| crystal | symmetry | case | method | result | observed |
|---|---|---|---|---|---|
| Mg5Ni | P4/mmm | - | optB88-vdW | DOS near E_F (about ±0.2 eV) 0.445 states/eV per atom | - |
| La2Zn3 | P-3m1 | at the lattice parameters of Sr2Zn3 | LDA (VWN) | DOS near E_F (about ±0.2 eV) 1.074 states/eV per atom | - |
| V5In | Cmmm | on the lattice of V5Al | DFT (PBEsol) | DOS near E_F (about ±0.2 eV) 0.804 states/eV per atom; isotropically averaged Drude plasma energy 3.589 eV; ρ × λ (directional average) 11.90 10⁻¹⁶ Ω m² | - |
| Y3TeS2 | P-3m1 | - | optB88-vdW | DOS near E_F (about ±0.2 eV) 0.529 states/eV per atom | - |
| Pd3IrGeSi3 | R3 | - | rev-vdW-DF2 | DOS near E_F (about ±0.2 eV) 0.368 states/eV per atom | - |
| HfVCS | P-6m2 | at the lattice parameters of HfNbCS | vdW-DF2 | DOS near E_F (about ±0.2 eV) 0.605 states/eV per atom | - |
| Heusler TaCo2Al | - | ε_biax = -2.25% in the (001) plane | M06-SX | DOS near E_F (about ±0.2 eV) 0.119 states/eV per atom; degree of spin polarisation around E_F 84.73 %; highest spin moment of any atom 1.388 Bohr magnetons | unstrained TaCo2Al (Fm-3m): ordered moment = 0.75 μB (for Co) |
| NbRu2Pt | P4/mmm | +2.25% shear strain between [100] and [001] | MS-PBEl | DOS near E_F (about ±0.2 eV) 0.680 states/eV per atom; ⟨v_F⟩ 4.837 10⁵ m/s; E_strain 5.380 meV/atom; shear stress τ 5.256 GPa | - |
| Sc2CSb | P63/mmc | at the lattice parameters of Ti2CSb | r2SCAN+SOC | DOS near E_F (about ±0.2 eV) 0.238 states/eV per atom | - |
| γ-TiAl | P4/mmm | - | DFT (PBEsol) | DOS near E_F (about ±0.2 eV) 0.924 states/eV per atom; ⟨v_F⟩ 3.616 10⁵ m/s; isotropically averaged Drude plasma energy 4.914 eV; free-carrier plasma energy in the ab plane 5.083 eV; c-axis unscreened plasma energy 4.559 eV; ρ × λ (directional average) 8.675 10⁻¹⁶ Ω m² | - |
| FeCoB2 | Imm2 | at the lattice parameters of FeRuB2 | DFT-LDA | DOS near E_F (about ±0.2 eV) 0.707 states/eV per atom; ⟨v_F⟩ 2.168 10⁵ m/s; highest spin moment of any atom 0.000 Bohr magnetons | - |
| Zr2SSe2Te | P3m1 | at the lattice parameters of Ge2SSe2Te | rev-vdW-DF2 | DOS near E_F (about ±0.2 eV) 0.308 states/eV per atom | - |